Ga2Al3As2Sb3 (space group R3m)
functional: HSE06
calculated energy gap: 0.5 eV

La<sub>4</sub>PtPd<sub>3</sub> (space group No. 25)
functional: SOGGA
E<sub>f</sub>: -0.8 eV atom⁻¹

KNaHg2Br6 (space group R-3), neutral Na vacancy, 40-atom cell
functional: r2SCAN
average outward displacement of the defect's nearest neighbors: 0.016 angstrom
largest atomic shift in the host crystal: 0.077 angstrom

V2AlC (space group R3m), (11-20) surface, 4.3 Å film
functional: r2SCAN
work function Φ: 4.1 eV

BaRh<sub>2</sub>B<sub>2</sub>(101) (space group No. 139), 3.7 Å thin film
functional: PBEsol
remark: doubtful
density of electronic states g(E) within roughly 0.2 eV on either side of the Fermi level: 0.644 states/eV per atom

Fe13Co3 (space group P4/mmm)
functional: r2SCAN
mass per unit volume: 8.116 g cm⁻³
nearest-neighbor distance averaged over all atoms: 2.458 angstrom
lattice parameter a: 5.693 angstrom
cell length c: 5.699 angstrom
mean nearest-neighbour (NN) distance of cobalt for a coordination number of 8: 2.461 angstrom

Ta<sub>3</sub>MoGa<sub>2</sub>C<sub>2</sub> (space group No. 156)
functional: AM05
remark: doubtful: it includes the strain energy of another functional's geometry
E<sub>f</sub>: -0.5 eV atom⁻¹

Ir<sub>2</sub>AuZn<sub>3</sub>(110) (space group No. 123), 4.4 Å thin film
functional: WC
remark: doubtful: it includes the strain energy of another functional's geometry
E<sub>surf</sub>: 1.8 J/m2

Cd4HgS2Se3 (space group R3m), (11-20) surface, 4.2 Å film
functional: HSE06
EA: 3.6 eV

IrRh2Al3 (space group P4/mmm), (110) surface, 8.4 Å film
functional: HSE12
work function Φ: 4.9 eV

Rb<sub>2</sub>MgCl<sub>2</sub>Br<sub>2</sub>(001) (space group No. 139), 8.4 Å thin film
functional: HSEsol
EA: 1.3 eV

Ag2CdSnTe2SSe (space group P1)
functional: M06-2X
optical absorption threshold at 10 per micron: 3.550 eV
589 nm reflectivity: 17.91 %
real part of the complex refractive index at 589 nm: 2.467
extinction coefficient at 589 nm: 0.000
real part of the complex refractive index at 193 nm: 2.803
extinction coefficient at 193 nm: 1.108

CaNi<sub>8</sub> (space group No. 139), neutral interstitial O atom, Ca-rich case, periodic cell with 27 atoms
functional: r2SCAN
E<sub>form</sub>: -1.9 eV

RbAu<sub>2</sub>PSe<sub>4</sub>(010) (space group No. 23), 12.0 Å thin film
functional: HSE06
nearest-neighbor distance averaged over all atoms: 2.458 angstrom
film thickness t from the outermost nuclear positions: 11.34 angstrom
minimum atomic pair distance r<sub>min</sub>: 2.225 angstrom

Si<sub>7</sub>C<sub>3</sub> (space group No. 8), substitutional Bi on the Si site (site 4 of 7), 1 out of 21
functional: LDA
remark: doubtful: it includes the strain energy of another functional's geometry
energy of substitution: 1.9 eV

C15 NbCr<sub>2</sub> (space group No. 227)
functional: r2SCAN
lattice parameter a: 6.898 angstrom
experiment: a = 6.99 Å